Within PBEsol, a neutral zinc vacancy (V_Zn) in CaZnIn intermetallic [P31m, trigonal] (27-site supercell, all Δμ = 0 relative to the elemental phases) is found to have a defect formation energy of 1.0 eV.

Within optB88-vdW, Te substituting for Se (site 1 of 3) in TaW3S2Se6 [Pmm2] (1 in 12) (remark: doubtful: it includes the strain energy of another functional's geometry) is found to have a substitution energy of 0.8 eV.

Within r2SCAN+SOC, the (10-11) surface of RuCu2Al6 [P-3m1] (9.9 Å film) is found to have a density of states within about 0.2 eV of the Fermi level of 0.467 states/eV per atom.

A neutral sulfur vacancy (V_S) (site 2 of 3) in a sheet of diantimony trisulfide (S-rich environment, 30 atoms per supercell) was studied in PBEsol, where its defect formation energy equals 1.0 eV.

A (001) slab of rock salt lead polonide (16.4 Å thick layer) was studied in HSE06, where its electron affinity equals 3.9 eV.

In experiments on Mn3B4 (orthorhombic, Immm), the ordered moment is 2.92 μB (for Mn, 4.2 K, Mn I site). Within HSE06, Mn₃B₄ (manganese boride) [C2/m, monoclinic] is found to have a density of states within about 0.4 eV of the Fermi level of 0.218 states/eV per atom, a spin polarisation near the Fermi level of -4.43 % and a largest spin moment on one atom of 3.416 μB.

Within LDA, CsPdTe (cesium palladium telluride) [C2/m, monoclinic] is found to have a density of states within about 0.2 eV of the Fermi level of 0.400 states/eV per atom.

Experiment gives Sr3P2O8 (R-3m) a volume of 12.76 Å³/atom (300 K, diffraction). Within r2SCAN, alpha-Sr3P2O8 [R-3m] is found to have a volume of 13 Å³/atom.

Within r2SCAN, the (10-11) surface of Nb7Mn6 [R-3m] (12.6 Å film) is found to have a theoretical band gap of 0.0 eV.

Within r2SCAN+SOC, a magnesium-on-scandium substitution (Mg_Sc) in YScAl₄ intermetallic [F4̄3m, cubic] (1-in-8 replacement) is found to have a density of states within about 0.4 eV of the Fermi level of 0.499 states/eV per atom.

In the lab, CsBr (Pm-3m) shows an ionisation energy of 7.29 eV (photoelectric threshold). A (112̄0) slab of caesium bromide [P6₃/mmc, hexagonal] (12.4 Å thick layer) was studied in PBEsol, where its ionization energy equals 5.1 eV.

Zr substituting for Nb in NbVO5 [Pnma] (1 in 4) was studied in r2SCAN (remark: doubtful), where its net spin moment of the cell equals 0.500 μB and its largest spin moment on one atom equals 0.270 μB.

A neutral palladium-on-zirconium antisite (Pd_Zr) in ZrPdAg intermetallic [P6₃/mmc, hexagonal] (36-site supercell, all Δμ = 0 relative to the elemental phases) was studied in mBEEF (remark: doubtful: it includes the strain energy of another functional's geometry), where its defect formation energy equals 1.3 eV.

Within PBEsol, a bismuth-on-scandium substitution (Bi_Sc) in BaScO₃ (barium scandium oxide) [Pm3̄m, cubic] (1-in-8 replacement) is found to have a substitution energy of 3.6 eV.

Within r2SCAN+rVV10, a chromium-on-manganese substitution (Cr_Mn) in Nb₃MnS₆ (niobium manganese sulfide) [P6₃22, hexagonal] (1-in-4 replacement) is found to have a density of states within about 0.4 eV of the Fermi level of 0.293 states/eV per atom, a spin polarisation near the Fermi level of 47.43 %, a net spin moment of the cell of 15.86 μB and a largest spin moment on one atom of 4.257 μB.

Within r2SCAN, a (110) slab of Hf₄ZrC₅ (hafnium zirconium carbide) [I4/mmm, tetragonal] (6.9 Å thick layer) is found to have a density of states within about 0.2 eV of the Fermi level of 0.142 states/eV per atom.

When undoped LiNbO3 (R3c) is measured, the band gap is 4.0 eV (approximate). A gold-on-lithium substitution (Au_Li) in ferroelectric lithium metaniobate [R3c, rhombohedral] (1-in-8 replacement) was studied in rVV10, where its theoretical widest gap near the Fermi level equals 2.316 eV and its theoretical gap between filled and empty levels equals 2.316 eV.

A neutral Ti-on-Al antisite in Ti2CuAl3 [P63/mmc] (36-atom cell, from the pure elements) was studied in BEEF-vdW (remark: doubtful: it includes the strain energy of another functional's geometry), where its defect formation energy equals 1.0 eV.

Ru₂AgCu₃ intermetallic [Pm, monoclinic] was studied in PBEsol+DMFT, where its largest lasting moment of a d shell in the paramagnet equals 0.452 μB, its largest instantaneous moment of a d shell equals 1.580 μB and its mass enhancement of the quasiparticles equals 1.372.

Within PBEsol, a cobalt-on-nickel substitution (Co_Ni) in L10 NiCu (1-in-16 replacement) (remark: doubtful: two programs disagree under PBEsol) is found to have a net spin moment of the cell of 4.07 μB.

Within r2SCAN, a (001) slab of NaMoF₆ (sodium molybdenum fluoride) [Fm3̄m, cubic] (8.3 Å thick layer) is found to have a net moment of 0.1 μB/atom.

A neutral lithium interstitial defect (Liᵢ) in Al2 As2 In3 N3 [Cm, monoclinic] (periodic cell with 30 atoms) was studied in r2SCAN+SOC, where its density of states within about 0.4 eV of the Fermi level equals 0.099 states/eV per atom.

A (010) slab of Y₂Rh₂Zn intermetallic [C2/c, monoclinic] (8.0 Å thick layer) was studied in PBEsol, where its density of states within about 0.2 eV of the Fermi level equals 0.598 states/eV per atom.

Within r2SCAN, W substituting for Zr in Hf2ZrNbN4 [P-6m2] (1 in 4) is found to have a lattice constant a of 3.076 Å, a lattice constant c of 11.05 Å, a mean distance from the doped site to its 6 nearest neighbours of 2.205 Å and a change in volume per atom of -1.258 %.

A (010) slab of CrPd₂Au₆ intermetallic [C2/m, monoclinic] (6.0 Å thick layer) was studied in WC (remark: not the ground state; doubtful), where its spin polarisation near the Fermi level equals 31.71 %.

Within HISS, a (100) slab of AuCu₂In₄ intermetallic [C2/m, monoclinic] (10.7 Å thick layer) (remark: doubtful) is found to have a density of states within about 0.2 eV of the Fermi level of 0.359 states/eV per atom.

Within PBEsol+D3(BJ), an arsenic-on-sulfur substitution (As_S) (5-fold site) in SrSnS₃ (strontium tin sulfide) [Cmcm, orthorhombic] (1-in-18 replacement) is found to have a net spin moment of the cell of 1 μB and a largest spin moment on one atom of 0.317 μB.

Within PET-MAD-S 1.6 (machine-learned potential), a neutral Cu-on-W antisite in WPtCu [P4/nmm] (54-atom cell, from the pure elements) is found to have a defect formation energy of 0.3 eV.

Within PBEsol+DMFT, a chromium-on-silicon substitution (Cr_Si) (site 1 of 2) in β-diplatinum silicide (dopant: Cr, 16.7%) is found to have a largest lasting moment of a d shell in the paramagnet of 2.667 μB and a largest instantaneous moment of a d shell of 3.125 μB.

Within SevenNet-l3i5 (machine-learned potential), Sc₄Ru₃Si (scandium ruthenium silicide) [P4/mmm, tetragonal] is found to have a bulk modulus of 130 GPa.

A (010) slab of Al2 Cu1 I1 Se3 [Cm, monoclinic] (3.9 Å thick layer) was studied in r2SCAN, where its electron affinity equals 3.5 eV.

Within PBEsol, the (010) surface of Sm2OS2 [P21/c] (3.5 Å film) is found to have a net moment of 2.0 μB/atom.